When cubic SiAs4Se8 (space group F-43m) is calculated with r2SCAN+rVV10, the B0 is 41 GPa.
Experimentally, Ga2Se3 (F-43m) has a Young's modulus of 60.5 GPa (Berkovich nanoindentation). We ran DFT (r2SCAN) on beta-Ga2Se3 (space group Cc) and found that its shear modulus is 23 GPa and its Young's modulus (Y) is 57 GPa.
When tetragonal CaSn4Te5 (space group I4/mmm) is calculated with r2SCAN+rVV10, the B0 is 45 GPa.
When a (10-11)-oriented NiAs-type CoAs surface is calculated with r2SCAN+rVV10, the work function Φ is 4.81 eV.
We ran DFT (r2SCAN) on orthorhombic Sr4Zn3GaH4 (space group Pmm2) and found that its net spin moment is 0.00 μB/atom.
When monoclinic Sc5Co (space group C2/m) is calculated with DFT (r2SCAN), the shear modulus is 38 GPa and the Young's modulus (Y) is 95 GPa.
When a (110)-oriented antifluorite K2S surface is calculated with r2SCAN+rVV10, the surface energy γ is 0.34 J/m².
We ran r2SCAN+DMFT at 600 K with a fixed double counting, paramagnetic on orthorhombic Mn6SiB2 (space group Immm) and found that its Eg (DMFT, paramagnetic) is 0.0 eV, its highest DMFT-calculated instantaneous local moment along the quantization axis is 2.37 μB and its DMFT persistent local moment is 1.42 μB.
We ran hybrid DFT (HSE06) on chalcopyrite CdSiAs2 (space group I-42d) and found that its K_HSE06 is 69 GPa, its HSE06 shear modulus G is 36 GPa and its HSE06 Young's modulus is 91 GPa.
We ran the RPA on formation and cohesion (on r2SCAN's orbitals) on trigonal HfZr2Se6 (space group P-3m1) and found that its RPA cohesive energy is 5.10 eV per atom.
When wurtzite MgS is calculated with DFT (r2SCAN), the net spin moment is 0.00 μB/atom.
When orthorhombic Cs3SbH2 (space group Pnma) is calculated with hybrid DFT (HSE06), the calculated E_gap is 2.14 eV.